First-principles data

## Ca2TiCrO6 (space group P4/mmm)
DFT-PBEsol results
remark: doubtful: it includes the strain energy of another functional's geometry
formation enthalpy: -2.94 eV/atom

## TiNb2Mo3N6 (space group No. 156)
WC results
near-Fermi-level density of states (DOS, window half-width ≈ 0.4 eV): 0.429 states/eV per atom

## ordered Mg0.25Zn0.75O (space group No. 25), +1.5% biaxial (001) strain at constant perpendicular cell length
MACE-MPA-0+D3(BJ) (machine-learned potential) results
E(ε) − E(0): 4.706 meV per atom
mean in-plane stress σ∥ (positive = tensile): 4.002 GPa

## CaCdSn (space group No. 189)
DFT-PBEsol results
computed electronic band gap: 0.00 eV

## scandium monogermanide (space group No. 63)
DFT-PBE results
formation enthalpy: -0.83 eV/atom

## ScAl3O6 (space group No. 8), with the lattice vectors of ScGa3O6
mBJ results
hole effective mass (harmonic mean over directions): 1.892 m₀

## AuSbV2O7 (space group No. 5), ε_biax = +3% in the (001) plane
DFT-PBEsol results
longest Au–neighbour distance in the first coordination sphere: 2.014 Å
relative change in the (001) interplanar spacing: -1.504 %

## HgZn4Te5 (space group I-4m2)
SevenNet-l3i5 (machine-learned potential) results
V/N: 30.9 Å3/atom

## Mg2Cd3Zn3O8 (space group No. 156), ε_biax = +1.2% in the (11-20) plane
DFT-PBEsol results
remark: doubtful: the gap is so narrow that the bands may be inverted
hole effective mass (harmonic mean over directions): 0.514 m₀

## ordered TaAs0.5P0.5 (space group No. 187), uniaxially strained by +2% along [11-20]
DFT-PBEsol results
frequency of the lowest Γ-point optical mode (negative values denote imaginary frequencies): 152.8 cm-1

## manganese diselenide (space group No. 205), ε_biax = +2% in the (001) plane
DFT-PBEsol results
remark: not the ground state
V/N: 16.8 Å3/atom

## In7P4As3 (space group No. 160)
PET-OMat-S (machine-learned potential) results
modulus of rigidity (Hill average): 28.86 GPa
Hill-averaged Young's modulus: 73.28 GPa
elastic stiffness constant C11: 97.58 GPa
elastic stiffness constant C12: 33.77 GPa
elastic stiffness constant C13: 27.48 GPa
elastic stiffness constant C33: 104.7 GPa

## zinc-blende BP (space group F-43m), +1.5% biaxial strain in the (001) plane
GFN1-xTB (tight binding) results
remark: without LO-TO splitting
top zone-centre optical mode: 767 cm-1
expt.: unstrained BP (zinc blende, F-43m): highest zone-centre phonon 794 cm⁻¹ (300 K, Raman scattering)

## PbSrF4 (space group No. 166)
optB88-vdW results
elastic stiffness constant C13: 62.91 GPa
elastic stiffness constant C33: 116.2 GPa
elastic stiffness constant C44: 24.91 GPa
ν (Hill average): 0.355
polycrystalline longitudinal sound velocity: 4.287 km s⁻¹
polycrystalline transverse sound velocity: 2.030 km s⁻¹

## TlBiI4 (space group No. 65)
DFT-PBEsol results
V/N: 46.0 Å3/atom

## TiMoGe2Si2 (space group No. 5)
optB86b-vdW results
near-Fermi-level density of states (DOS, window half-width ≈ 0.2 eV): 0.459 states/eV per atom

## NiMn (space group No. 166)
MACE-MPA-0 (machine-learned potential) results
V/N: 11.4 Å3/atom
expt.: NiMn (P4/mmm): volume 11.89 Å³/atom (diffraction)

## rock-salt LiCl (space group Fm-3m), +1% biaxial strain in the (001) plane
GW (G0W0 from LDA) results
computed minimum direct band gap: 9.097 eV
expt.: unstrained LiCl (NaCl structure, Fm-3m): band gap 9.5 eV (approximate value)

## NiAg (space group No. 221)
EAM (force field) results
V/N: 14.5 Å3/atom

## YScTa2O8 (space group No. 3), ε_biax = +0.5% in the (001) plane
SevenNet-0 (machine-learned potential) results
V/N: 12.7 Å3/atom

## MgMnSSe (space group No. 25)
DFT (LDA) results
remark: not the ground state
V/N: 23.0 Å3/atom

## alpha-lead(II) oxide, ε_biax = +0.75% in the (001) plane
rev-vdW-DF2 results
relative change in the (001) interplanar spacing: -1.202 %

## Ti4MoC5 (space group R-3m), +1.5% uniaxial strain along [0001]
PET-MAD-S 1.6 (machine-learned potential) results
V/N: 10.3 Å3/atom

## ScGaAl2N4 (space group No. 111)
SevenNet-0+D3(BJ) (machine-learned potential) results
remark: without LO-TO splitting
top zone-centre optical mode: 718 cm-1